First-principles data

At the r²SCAN+D3(BJ) level, Sb<sub>4</sub>O<sub>2</sub>S<sub>2</sub>TeSe (Cm) (remark: doubtful) shows a hole mass (harmonic mean over directions) of 0.497 m_e.
According to HISS, Zn<sub>11</sub>CoMg (P-1) has a density of states within about 0.4 eV of the Fermi level of 0.247 states/eV per atom.
At the r²SCAN+SOC level, the (001) surface of InGa2AlS6 (C2/c) (9.3 Å film) shows an electron affinity of 4.79 eV.
According to r²SCAN+SOC, a neutral Ir-site vacancy in Al<sub>5</sub>Ir (I4/mcm) (48-atom cell) has a density of states within about 0.4 eV of the Fermi level of 0.296 states/eV per atom.
According to r²SCAN+D3(BJ), Sb<sub>4</sub>Sc<sub>3</sub>BiSe<sub>6</sub>Te<sub>6</sub> (Pm) has a hole mass (harmonic mean over directions) of 0.794 m_e and an energy of mixing from Sb2Sc2Se3Te3 and Sb2Bi2Se3Te3 in the R3m structure of 12.55 meV/atom.
At the DFT (r2SCAN) level, a (100)-oriented Ni<sub>3</sub>GeSe<sub>4</sub> surface (I-42m) (10.7 Å film) shows a mean distance to the nearest neighbour of 2.298 Å, a distance between the film's outermost nuclei of 10.37 Å and a shortest distance between two atoms of 2.256 Å.
Experimentally, Mg3CdTe4 (alloy, F-43m) has a band gap of 2.8 eV (film). According to DFT (PBEsol), Sb substituting for Te (next to 2 Cd and 2 Mg) in Mg3CdTe4 (P-4m2) (1 in 16) (remark: doubtful) has a calculated widest gap near the Fermi level of 1.465 eV.
At the DFT (r2SCAN) level, As substituting for Sc in B1 ScS (1 in 16) shows a substitution energy of 6.64 eV.
At the DFT (PBEsol) level, Hf<sub>2</sub>Ti<sub>3</sub>Cr<sub>2</sub>N<sub>7</sub> (R3m) shows a lattice constant a of 3.044 Å and a lattice constant c of 50.51 Å.
According to HSE12s, a thin (001)-oriented layer of Cr<sub>2</sub>TeO<sub>6</sub> (about 9 Å thick) has a magnetic moment of 0.44 μB/atom.
According to r²SCAN+SOC, a neutral He interstitial in Ti<sub>2</sub>HfN<sub>4</sub> (Cmcm) (42-atom cell, from the pure elements) (remark: doubtful: it includes the strain energy of another functional's geometry) has a formation energy of 3.64 eV.
At the DFT (PBEsol) level, a (110)-oriented NiRh<sub>2</sub>Ge surface (Fm-3m) (8.3 Å film) shows a magnetic moment of 0.29 μB/atom.
According to SevenNet-0 (machine-learned potential), Zr substituting for Y in FeYSi (P4/nmm) (1 in 8) has a substitution energy of 0.06 eV.
According to hybrid DFT (HSE06), a (10-10)-oriented GaCo<sub>3</sub>Mg<sub>2</sub> surface (P6<sub>3</sub>/mmc) (12.6 Å film) has a density of states within about 0.2 eV of the Fermi level of 0.235 states/eV per atom, a spin polarisation near the Fermi level of 11.71 % and a largest spin moment on one atom of 1.919 μB.
According to evGW@r²SCAN, AlIn<sub>2</sub>Sc<sub>5</sub>N<sub>8</sub> (C222) has a calculated widest gap near the Fermi level of 1.957 eV and a calculated gap between filled and empty levels of 1.957 eV.
At the hybrid DFT (HSE06) level, Mn substituting for Co (next to 3 Ga and 6 Zr) in Ga<sub>4</sub>Co<sub>2</sub>Zr<sub>3</sub> (P-6) (1 in 6) shows a density of states within about 0.4 eV of the Fermi level of 0.286 states/eV per atom.
At the hybrid DFT (HSE06) level, neutral antisite Bi on the Pd sublattice in BiPd<sub>2</sub>La<sub>2</sub> (P4/mbm) (30-atom cell, from the pure elements) (remark: doubtful: it includes the strain energy of another functional's geometry) shows a formation energy of 0.64 eV.
At the DFT (PBEsol) level, Ba<sub>3</sub>SiO (Imma) shows a calculated gap between filled and empty levels of 0.000 eV.
According to DFT (r2SCAN), a neutral Sn-site vacancy in spinel SnGe<sub>2</sub>N<sub>4</sub> (28-atom cell) has a mean outward shift of the defect site's first shell of neighbours of 0.254 Å and a largest shift of a host atom of 0.292 Å.
According to hybrid DFT (HSE06), In substituting for Tl in KTlTe2 (I4/mcm) (1 in 8) has a substitution energy of -0.86 eV.
At the TASK level, a thin (110)-oriented layer of PdBaS<sub>2</sub> (about 11 Å thick, with Pb for the outermost Ba) shows a calculated smallest direct gap of 1.017 eV.
According to vdW-DF-cx, a neutral O vacancy (site 8 of 8) in BiTeO4 (Cc) (24-atom cell, from the pure elements) (remark: doubtful: it includes the strain energy of another functional's geometry) has a formation energy of 1.88 eV.
According to SCAN+rVV10, a (11-20)-oriented Ta<sub>3</sub>C<sub>2</sub> surface (R-3m) (10.9 Å film) (remark: doubtful: it includes the strain energy of another functional's geometry) has a surface energy of 3.80 J/m2.
At the DFT (r2SCAN) level, a (100)-oriented Ga<sub>2</sub>In<sub>2</sub>S<sub>3</sub>Se<sub>3</sub> surface (C2) (4.8 Å film) shows a calculated band gap of 1.05 eV.
According to HSE12s, SnPd<sub>2</sub>Sc<sub>2</sub> (R-3m) has a density of states within about 0.4 eV of the Fermi level of 0.214 states/eV per atom.
According to DFT (LDA), Zr5Si3 (Fmmm) has a density of states within about 0.4 eV of the Fermi level of 0.963 states/eV per atom.
According to DFT (PBEsol), a neutral C vacancy (site 6 of 7) in Sn2Si6C7Ge (R3m) (48-atom cell, from the pure elements) has a formation energy of 3.29 eV.
According to HSE03+SOC, monoclinic Al9NbTiW (Cm) has a density of states within about 0.4 eV of the Fermi level of 0.161 states/eV per atom.
According to vdW-DF3-opt1, a (11-20)-oriented MgB surface (R-3m) (6.2 Å film) (remark: doubtful: it includes the strain energy of another functional's geometry) has a surface energy of 1.67 J/m2.
According to hybrid DFT (HSE06), neutral antisite Hf on the Ir sublattice in Al<sub>5</sub>IrHf (P4/mmm) (56-atom cell) has a density of states within about 0.4 eV of the Fermi level of 0.301 states/eV per atom.
According to DFT (r2SCAN), a neutral Ga vacancy (site 2 of 3) in Ga5Al3AsSb7 (Pmm2) (32-atom cell, from the pure elements) (remark: doubtful) has a formation energy of 2.30 eV.
At the DFT (PBEsol) level, Cu<sub>6</sub>TaTi<sub>2</sub> (P6/mmm) (remark: without LO-TO splitting) shows a highest zone-center phonon of 274 cm-1.